Calculated properties

[HISS] 14H polytype of PbI₂, 2D sheet, 2L: computed E_g^dir = 3.426 eV [measured: PbI2 (R-3m): band gap 2.8 eV (film, 2 layers, scanning tunnelling spectroscopy)]
[hybrid DFT (HSE06)] RhAsS(110) (space group P2₁3, no. 198), slab thickness = 8.1 Å: computed E_g^dir = 0.579 eV
[sX-LDA] BeHgZnTe₃ (space group Imm2, no. 44): computed E_g^dir = 1.421 eV
[HISS] MgPdF₆(101̄0) (space group R3̄, no. 148), slab thickness = 4.3 Å: computed E_g^dir = 1.853 eV
[PBEsol+D3(BJ)] RbK₂I₃(100) (space group Immm, no. 71), slab thickness = 10.0 Å: computed E_g^dir = 3.266 eV
[HISS] Sr₂OPo(100) (space group P4/nmm, no. 129), slab thickness = 9.6 Å: computed E_g^dir = 2.132 eV
[EV93] Cu2ZnBr4 (space group I-42m): computed E_g^dir = 1.585 eV
[hybrid DFT (HSE06)] ordered Ga₁.₅Al₀.₅Se₀.₅Te₂.₅(010) (space group Cm, no. 8), slab thickness = 6.2 Å: computed E_g^dir = 1.991 eV
[WC] ordered Hg₀.₂Zn₀.₈Se₀.₂Te₀.₈(112̄0) (space group R3m, no. 160), slab thickness = 8.6 Å: computed E_g^dir = 1.600 eV
[HISS] Y₃CuO₆(110) (space group P1̄, no. 2), slab thickness = 11.5 Å: computed E_g^dir = 2.920 eV
[DFT-LDA] Ca2Zr3O8 (space group C2/m), (100) surface, 5.2 Å film (remark: doubtful): computed E_g^dir = 4.095 eV
[hybrid DFT (HSE06)] ordered In₀.₅Al₀.₅As₀.₅Sb₀.₅(110) (space group Pmn2₁, no. 31), slab thickness = 7.5 Å: computed E_g^dir = 1.782 eV
[HSE06+D3] CuC2NH2Br (space group P-1), sheet, 1 layer: computed E_g^dir = 2.120 eV
[hybrid DFT (HSE06)] LiLuF4 (space group I41/a), (101) surface, 9.2 Å film: computed E_g^dir = 8.459 eV [measured: bulk LiLuF4 (scheelite, I41/a): band gap 10.4 eV (single crystal)]
[HSE06+D3(BJ)] ordered In₀.₆₂₅Ga₀.₃₇₅Te₀.₅Se₀.₅ (space group Cm, no. 8): computed E_g^dir = 0.915 eV, hole effective mass (harmonic mean over directions) = 0.341 m₀
[GAM] CaCuSb(112̄0) (space group P6₃/mmc, no. 194), slab thickness = 4.4 Å: computed E_g^dir = 0.637 eV
[DFT (PBEsol)] In₂GeTe₆ (space group C2/c, no. 15): computed E_g^dir = 0.618 eV
[hybrid DFT (HSE06)] MoSi2O6 (space group C2/c), (001) surface, 9.7 Å film: computed E_g^dir = 1.467 eV
[rev-vdW-DF2] BaSn₅Te₆(010) (space group C2/m, no. 12), slab thickness = 13.6 Å: computed E_g^dir = 0.618 eV
[hybrid DFT (HSE06)] Rb4SSe (space group R-3m), (11-20) surface, 11.0 Å film: computed E_g^dir = 2.358 eV
[DFT (r2SCAN)] ordered GeS₀.₅Te₀.₅ (space group P2₁/m, no. 11): computed E_g^dir = 0.884 eV
[hybrid DFT (HSE06)] RbKNaSb(110) (space group F4̄3m, no. 216), slab thickness = 5.8 Å: computed E_g^dir = 0.525 eV
[r²SCAN+D3(BJ)] Ra₂GeO₄(001) (space group I4/mmm, no. 139), slab thickness = 20.0 Å: computed E_g^dir = 2.468 eV
[hybrid DFT (HSE06)] GaTaO₄ (space group Pbcn, no. 60): computed E_g^dir = 4.715 eV